First-principles data

Y2TiIn2 (space group Immm), lattice parameters set to Y2ScIn2 values by DFT (PBEsol) => magnetic moment 0.38 μB per atom
In4Al2NP5 (space group Pm) by r2SCAN meta-GGA => volume 22.1 Å³ per atom
In5B2PSb6 (space group R3m) by PET-OMat-S (machine-learned potential) => lowest optical phonon at the zone centre (negative if imaginary) 18.39 cm⁻¹
Rb2MgSiS4 (space group I-42m) by DD-r²SCANH => theoretical smallest direct gap 5.962 eV
SnGe4C (space group I-4m2), under 3 GPa by r2SCAN meta-GGA => volume 19.9 Å³ per atom
ZrTaSi2O7 (space group C2) by CHGNet 0.3.0 (machine-learned potential) => volume 12.1 Å³ per atom
In2GaAl2N5 (space group I-4m2) by r2SCAN meta-GGA => theoretical smallest direct gap 1.411 eV
TiPdP (space group P-62m), lattice parameters set to ScPdP values by DFT (PBEsol) (remark: doubtful) => phonon-limited resistivity at 300 K 216.0 μΩ cm
In3AlP3Sb (space group Pmm2), +3% biaxial strain in (100), no Poisson relaxation by PET-OMat-S+D3(BJ) (machine-learned potential) => energy relative to the unstrained cell 20.03 meV/atom, mean in-plane stress, positive in tension 3.824 GPa
KNaS (space group P4/nmm) by r2SCAN meta-GGA => formation energy -1.25 eV per atom
hcp titanium, -1% strain applied along the [11-20] axis by DFT-LDA => volume 16.1 Å³ per atom; vs measured: unstrained Ti (P63/mmc): volume 17.64 Å³/atom (diffraction)
InAlBSb3 (space group Pmn21) by optPBE-vdW => formation energy 0.15 eV per atom